{"compound": "WSSe", "space_group": "P-6m2, No. 187", "system": "strained +1.2% in shear between [1-100] and [0001]", "method": "r²SCAN+D3(BJ)", "remark": "without LO-TO splitting", "highest zone-center phonon [cm⁻¹]": 431, "experiment": "WSSe (P3m1): highest zone-centre phonon 422 cm⁻¹ (film, 1 layer, 10 K, Raman)"}
{"compound": "ordered SnHg0.5Zn1.5Te3", "space_group": "P3m1, No. 156", "method": "PBEsol", "remark": "without LO-TO splitting", "highest zone-center phonon [cm⁻¹]": 178}
{"compound": "CsLi2Cl2I", "space_group": "P21/m, No. 11", "method": "HSE06", "remark": "without LO-TO splitting", "highest zone-center phonon [cm⁻¹]": 473}
{"compound": "HfRu2Sb2", "space_group": "I4/mmm", "method": "LDA", "remark": "without LO-TO splitting", "highest zone-center phonon [cm⁻¹]": 287}
{"compound": "TiMnAu4", "space_group": "C2/m, No. 12", "method": "PBEsol", "remark": "without LO-TO splitting", "highest zone-center phonon [cm⁻¹]": 232}
{"compound": "IrGa2", "space_group": "P-62m", "method": "PBEsol", "remark": "without LO-TO splitting", "highest zone-center phonon [cm⁻¹]": 256}
{"compound": "ordered Mg0.75Zn0.25O", "space_group": "P-43m, No. 215", "method": "PBEsol", "remark": "without LO-TO splitting", "highest zone-center phonon [cm⁻¹]": 531}
{"compound": "ordered Cs0.5Rb0.5NaTiO3", "space_group": "Amm2, No. 38", "system": "uniaxially strained by +3.6% along [100], zero transverse strain", "method": "r²SCAN", "remark": "without LO-TO splitting", "highest zone-center phonon [cm⁻¹]": 808}